First-principles data

r²SCAN run on PdNi2InSb (P3m1, no. 156) finished: N(E) within ~0.2 eV of E_F = 0.519 states/eV per atom
r²SCAN run on CrRh3 (Pm-3m, no. 221), +2% equibiaxial strain in (001) finished: N(E) within ~0.2 eV of E_F = 1.050 states/eV per atom, average Fermi velocity = 4.843 10⁵ m/s, degree of spin polarisation around E_F = 23.61 %, largest single-site spin moment (m_max) = 2.766 Bohr magnetons
WC run on Sc6BC (P2/m, no. 10), +1.6% equibiaxial strain in (001) finished: N(E) within ~0.2 eV of E_F = 1.271 states/eV per atom
TPSS run on Hf4AuHgC2 (P-6m2) finished: N(E) within ~0.2 eV of E_F = 0.518 states/eV per atom
HSE run on Heusler NbCo2Al (Fm-3m) finished: N(E) within ~0.2 eV of E_F = 0.167 states/eV per atom, degree of spin polarisation around E_F = 61.44 %, largest single-site spin moment (m_max) = 1.355 Bohr magnetons [expt.: ordered moment 0.67 μB (for Co)]
r²SCAN run on MgTaAu6 (P4/mmm), -1.2% biaxial strain in the (100) plane finished: N(E) within ~0.2 eV of E_F = 0.588 states/eV per atom, energy difference ΔE with respect to the unstrained lattice = 0.252 meV atom⁻¹, direction-averaged in-plane stress σ_ip (positive for tension) = -0.433 GPa
r²SCAN run on Ru2AgCu5 (P3m1), -1.5% uniaxial strain along [0001] finished: N(E) within ~0.2 eV of E_F = 0.751 states/eV per atom, energy difference ΔE with respect to the unstrained lattice = 2.196 meV atom⁻¹, tension-positive uniaxial stress = -3.523 GPa
LDA run on AlSbSiS (P3m1, no. 156), in the unit cell of AlAsSiS finished: N(E) within ~0.2 eV of E_F = 0.170 states/eV per atom, average Fermi velocity = 5.639 10⁵ m/s